Sr2BiTaO6 (space group Pmm2), on the lattice of Ba2BiTaO6 by DFT (PBEsol) (remark: without LO-TO splitting) → ω$_{max}$(Γ) 777 cm-1
sulfur monochloride (space group Aea2) by DFT-LDA (remark: doubtful: it relaxed to a cell whose proportions differ from the given one's by over 8%) → harmonic mean of the directional hole effective masses 2.664 mₑ
Sr2RuNbO6 (space group C2/m), -0.8% biaxial strain in the (001) plane by DFT (PBEsol) → distance from Sr to its farthest first-shell neighbor 3.062 Å, lattice strain Δd/d$_{0}$ of the (001) planes 0.844 %
C1 F1 K1 O3 Sr1 (space group P$\bar{6}$m2), +2% biaxial strain in the (11-20) plane by PET-MAD-S 1.6 (machine-learned potential) → strain energy 3.864 meV per atom, average in-plane normal stress (+ tensile, − compressive) 1.854 GPa
S1 Se1 Sn1 Zn1 (space group P4/mmm), on the lattice of PbZnSSe by DFT (PBE) → density of electronic states g(E) within roughly 0.2 eV on either side of the Fermi level 0.234 states/eV per atom, Fermi velocity averaged over the Fermi surface 7.824 10⁵ m/s
Al1 Ga1 In2 O4 (space group P$\bar{3}$m1) by DFT (PBE) → theoretical E$_{g}$ 0.0 eV
Ba2 Bi1 O6 Ta1 (space group P4/mmm) by vdW-DF2 → density of electronic states g(E) within roughly 0.2 eV on either side of the Fermi level 0.090 states/eV per atom
fcc silver, at 12 GPa by DFT (PBE) → atomic volume 16 Å³ per atom; vs observed: Ag (Fm-3m) at ambient pressure: volume 17.05 Å³/atom (293 K, diffraction)
Mo1 Si6 V1 W1 (space group Fmm2) by DFT (PBE) → atomic volume 13 Å³ per atom
fcc cesium by r2SCAN meta-GGA (remark: doubtful) → lattice parameter a 7.890 Å, shortest interatomic distance involving Cs 5.579 Å
As1 Li2 P1 Pb1 (space group P4mm) by DFT-LDA → density of electronic states g(E) within roughly 0.2 eV on either side of the Fermi level 0.387 states/eV per atom
Cr1 Ni2 O8 P2 (space group P2$_{1}$/c) by PBE+U → maximum local spin moment 3.770 Bohr magnetons